compound, space group, system, method, theoretical bandgap energy [eV], expt.
Lu2SiO5, "C2/c, no. 15", -, AK13, 6.14, "Lu2SiO5 (monoclinic C2/c): optical gap = 6.26 eV (single crystal, 298 K, Ce-doped, unoriented plate, linear extrapolation of absorption edge, optical transmission)"
ZrSHCl, R3m, -, r2SCAN+D3(BJ), 2.44, -
Be2Si2BiSb3, "C2, no. 5", -, HISS, 1.04, -
Ga2S2Te, "I4_1md, no. 109", "biaxial ε∥ = -0.75%, (110) plane", DFT-HSE06, 3.03, -
ZnHg2MgTe4, "P3m1, no. 156", +2.25% shear deformation between [11-20] and [0001], DFT-HSE06, 0.86, -
ZnCuSr2, "R3m, no. 160", lattice fixed to that of Ba2CuZn, r2SCAN+D3(BJ), 0.00, -
rutile GeO2, P42/mnm, "+2% biaxial strain in the (110) plane, other dimensions held", DFT-HSE06, 3.07, "unstrained GeO2 (rutile, P42/mnm): band gap = 4.68 eV (10 K, optical absorption)"
Pt3PdZr4Ge4, "P-43m, no. 215", -, rSCAN, 1.07, -